Simulation summary

| Formula | Symmetry | Case | Method | Remark | Result | experiment |
|---|---|---|---|---|---|---|
| Ti3WIr2 | - | (110)-oriented film, roughly 9 Å in thickness, a {110} face of the cubic parent, outermost iridium substituted with rhodium | DFT-PBEsol | - | DOS within ~0.2 eV of E_F 0.979 states/eV per atom | - |
| SrZrPI | R3m | (11-20) surface, 8.1 Å film | DFT-r2SCAN | - | ionisation energy 2.27 eV | - |
| InGa2PAs2 | P3m1 | neutral As vacancy (next to 4 In), 36-atom cell, from the pure elements | SCAN+rVV10 | doubtful: it includes the strain energy of another functional's geometry | E_form 1.90 eV | - |
| TaRuPt2 | P4/mmm | neutral O interstitial, 32-atom cell, from the pure elements | DFT-PBEsol | - | E_form 0.73 eV | - |
| hexagonal Cr2MoVN4 | P-6m2, No. 187 | - | DFT-PBEsol | - | stiffness matrix element C33 850.5 GPa; stiffness matrix element C44 270.5 GPa; ν_VRH 0.216; aggregate compressional wave velocity V_P 9.791 km s⁻¹; S-wave velocity of the polycrystalline material 5.891 km s⁻¹; elastic-constant Debye temperature T_D 949.6 K | - |
| tetragonal Ta6VFe | I4/mmm, No. 139 | (1 0 0) surface plane, 4.5 Å slab | PET-OMat-S (machine-learned potential) | - | surface formation energy 2.26 J/m^2 | - |
| rhombohedral K4ZnSb2 | R-3m, No. 166 | Ag_Zn, 1 of 4 replaced | DFT-r2SCAN | - | total magnetic moment per cell 1 μB; largest atomic spin magnetic moment 0.144 μB | - |
| CoGe2 | C2/m | (100) surface, 10.8 Å film | DFT (LDA) | - | WF 4.53 eV | - |
| tetragonal NbV3Cr2Co2 | I4mm, No. 107 | - | DFT-PBEsol | - | total magnetic moment per atom 0.21 μB/atom | - |
| tetragonal MgRuCo2C | P4/mmm, No. 123 | - | DFT-PBEsol | - | volume per atom 11.3 Å³/atom | - |
| monoclinic BaMoO4 | C2/c, No. 15 | Ge_Mo, 1 of 4 replaced | DFT-r2SCAN | - | total magnetic moment per cell 2 μB; largest atomic spin magnetic moment 0.560 μB; median of the optical transition energies 7.011 eV | - |
| tetragonal Sr8AuAs5 | I-4, No. 82 | neutral Au_As (site 1 of 2), supercell size: 28 atoms | DFT-r2SCAN | - | largest atomic spin magnetic moment 0.132 μB | - |
| rhombohedral Sc6ReO12 | R-3, No. 148 | neutral V_O (3-fold site), supercell size: 38 atoms | DFT-r2SCAN | doubtful: the cell isn't fully relaxed | total magnetic moment per cell 4 μB; largest atomic spin magnetic moment 1.078 μB | - |
| triclinic Bi3SbO7 | P-1, No. 2 | As_Bi (6-fold site), 1 of 12 replaced | DFT (LDA) | - | calculated max. energy gap near E_F 2.329 eV; calculated HOMO-LUMO energy gap ΔE_HL 2.329 eV | undoped Bi3SbO7 (P-1): band gap = 2.71 eV (powder, UV-vis diffuse reflectance) |
| orthorhombic TiV5 | Cmmm, No. 65 | (1 0 0) surface plane, 4.3 Å slab | r2SCAN+D3(BJ) | - | WF 4.42 eV | - |
| monoclinic HfVO4 | C2/m, No. 12 | (1 0 0) surface plane, 6.0 Å slab | DFT-PBEsol | - | surface formation energy 0.62 J/m^2 | - |